Calculations on cubic NiCu3 (Pm-3m) with RPA@r2SCAN yield a heat of formation of 0.02 eV atom⁻¹.
With PET-MAD-S 1.6 (machine-learned potential), we obtain for monoclinic Si4GeSn3 (P2) (uniaxial strain ε = +1.2% along [001]) a minimum optical phonon frequency ω_min at the Γ point (imaginary modes negative) of 61.54 cm^-1.
With PBEsol, we obtain for monoclinic MgZnCd2TeSe3 (Cm) an electron band mass of 0.09 m0.
With rVV10, we obtain for HfW2C2 (R-3m) a density of states within about 0.2 eV of the Fermi energy of 0.438 states/eV per atom.
Calculations on L12-ordered Fe3Pt with r²SCAN (remark: without LO-TO splitting) yield a maximum zone-center phonon frequency (no LO-TO splitting) of 276 cm^-1.
Calculations on BeZn2S3 (Imm2) with DD-PBE0 yield a calculated smallest direct gap of 4.360 eV.
With MACE-MPA-0 (machine-learned potential), we obtain for Ag2TlGaO4 (P-3m1) a modulus of rigidity (Hill average) of 28.82 GPa, a Young's modulus (Voigt–Reuss–Hill average) of 79.15 GPa, an elastic stiffness c11 of 132.8 GPa, an elastic stiffness c12 of 72.50 GPa, an elastic stiffness c13 of 69.53 GPa and an elastic stiffness c33 of 298.4 GPa.
With r²SCAN, we obtain for BeCdSi2As4 (I-4) (-2.25% uniaxial strain along [001], other dimensions held) a ΔE vs. the undeformed cell of 4.032 meV per atom and an axial stress under uniaxial loading (tensile positive) of -2.712 GPa.
With r²SCAN, we obtain for B1 zinc selenide (biaxially strained by +3% in the (001) plane) a minimum optical phonon frequency ω_min at the Γ point (imaginary modes negative) of -82.85 cm^-1.
With PBEsol, we obtain for monoclinic MgIn2S2Te2 (C2) a heat of formation of -0.60 eV atom⁻¹.
Calculations on BaNbCuAs2 (I-4m2) with MACE-MPA-0 (machine-learned potential) yield a modulus of rigidity (Hill average) of 34.15 GPa, a Young's modulus (Voigt–Reuss–Hill average) of 88.43 GPa, an elastic stiffness c11 of 113.8 GPa, an elastic stiffness c12 of 55.42 GPa, an elastic stiffness c13 of 50.58 GPa and an elastic stiffness c33 of 106.4 GPa.
With r²SCAN, we obtain for monoclinic Hf2AlC (C2/m) a calculated band gap E_g of 0.00 eV.
With r²SCAN, we obtain for orthorhombic SrCa2As2P (Amm2) a volume of 27.1 A^3/atom.
Calculations on rhombohedral La6IrO12 (R-3) (uniaxial strain ε = +2.4% along [0001]) with r2SCAN+D3(BJ)-ATM yield a volume of 16.1 A^3/atom.
With r²SCAN, we obtain for Li2AcBSeS3 (Cm) a volume of 19.7 A^3/atom.
Calculations on rhombohedral Ca4N2ClI (R-3m) (biaxially strained by +2.4% in the (11-20) plane) with SevenNet-l3i5 (machine-learned potential) yield a ΔE vs. the undeformed cell of 7.708 meV per atom and a mean in-plane normal stress in the tension-positive convention of 2.325 GPa.
With vdW-DF-cx, we obtain for tetragonal AgCuSc2Se4 (I-42m) a heat of formation of -0.92 eV atom⁻¹.
Calculations on trigonal Hf3V2CN4 (P3m1) (fixed Nb3V2CN4 cell) with optB86b-vdW yield a density of states within about 0.2 eV of the Fermi energy of 0.647 states/eV per atom and a near-E_F spin polarization of -6.69 %.
Calculations on orthorhombic InGaAlSb3 (Cmc21) with PBEsol (remark: doubtful: the gap is so narrow that the bands may be inverted) yield an electron band mass of 0.02 m0.
Calculations on tetragonal Y3Mg2In (P4/mmm) with PBEsol yield a resistivity ρ at 300 K of 50.7 μΩ cm.
With r²SCAN, we obtain for monoclinic Cs6B2SO5 (Pm) an electron band mass of 0.75 m0.
With r²SCAN, we obtain for tetragonal Co2NiIn3 (P4/mmm) a density of states within about 0.4 eV of the Fermi energy of 0.605 states/eV per atom, a near-E_F spin polarization of -34.83 %, a highest Γ-point phonon frequency of the simulation cell of 212.7 cm^-1 and a largest local spin magnetic moment μ_spin of 1.085 Bohr magnetons.
Calculations on monoclinic In2B2N2SbAs (Cm) with PET-OMat-S (machine-learned potential) yield a volume of 16.5 A^3/atom.
Calculations on trigonal SnGe (P3m1) with r²SCAN yield a volume of 29.1 A^3/atom.
With PBEsol, we obtain for tetragonal magnesium boron nitride (P4/mmm) (biaxially strained by +3% in the (001) plane) a volume of 11.2 A^3/atom. In experiments on unstrained Mg3BN3 (P63/mmc), the volume is 12.46 Å³/atom (diffraction).
Calculations on orthorhombic PbCdSn2Se4 (Pmmm) with HISS yield a calculated band gap E_g of 0.00 eV.
With SevenNet-l3i5 (machine-learned potential), we obtain for YCo2SiSb (I4mm) a modulus of rigidity (Hill average) of 45.36 GPa, a Young's modulus (Voigt–Reuss–Hill average) of 120.7 GPa, an elastic stiffness c11 of 176.4 GPa, an elastic stiffness c12 of 83.52 GPa, an elastic stiffness c13 of 95.57 GPa and an elastic stiffness c33 of 163.3 GPa.
Calculations on cubic ZrPdCu4 (F-43m) with PBEsol yield a heat of formation of -0.35 eV atom⁻¹.
With MACE-MPA-0 (machine-learned potential), we obtain for CaSnP2O8 (C2/m) (remark: without LO-TO splitting) a maximum zone-center phonon frequency (no LO-TO splitting) of 1152 cm^-1.
With r²SCAN, we obtain for trigonal ScAl3N4 (P3m1) (biaxially strained by +1% in the (0001) plane) an out-of-plane strain ε_⊥ for the (0001) orientation of -0.779 %.
With PBEsol, we obtain for rhombohedral HfCoNiSi3 (R3m) ((0001) biaxial strain, ε_∥ = +1%, ε_⊥ = 0) a minimum optical phonon frequency ω_min at the Γ point (imaginary modes negative) of 107.2 cm^-1.
With HSE06, we obtain for RbBr2 (C2/m) a calculated band gap E_g of 3.33 eV.